InGaBP3 (P3m1), -3% uniaxial strain along [0001], other dimensions held; DFT (PBEsol); computed band gap: 0.1 eV
Ga2Al2N3P (P3m1), +0.8% uniaxial strain along [1-100]; HSE06 hybrid DFT; computed band gap: 0.0 eV
Co1 Pd2 Pt2 (I4mm, no. 107), constrained to the CoPt₂Ni₂ lattice; HSE06 hybrid DFT; computed band gap: 0.0 eV
HfInS (P4/nmm); HSE06 hybrid DFT; computed band gap: 0.0 eV
Au2 Mg1 Ta1 (P4/mmm, no. 123), constrained to the MgTaIr₂ lattice; HSE06 hybrid DFT; computed band gap: 0.0 eV
Li1 Na1 Se3 Zr1 (C2/m, no. 12), under biaxial strain of -1.6% in the (001) plane; r2SCAN meta-GGA; computed band gap: 1.3 eV
Al3 Cu1 Ti2 (P2/m, no. 10); r2SCAN meta-GGA; computed band gap: 0.0 eV
ScBr2I (Cmcm); PBE0-1/3; computed band gap: 3.8 eV
Al3 Mo4 Ti1 (I4/mmm, no. 139); HSE06 hybrid DFT; computed band gap: 0.0 eV
wolframite-type NiMoO₄, under biaxial strain of -1% in the (001) plane; HSE06 hybrid DFT (remark: not the ground state); computed band gap: 3.0 eV [measured: unstrained NiMoO4 (P2/c): band gap = 1.7 eV (polycrystal, 295 K, optical reflectance edge)]
BaSrZnGe (R3m); HSE06 hybrid DFT; computed band gap: 0.0 eV
SnGe6S3Te4 (Cm); HSE06 hybrid DFT; computed band gap: 0.4 eV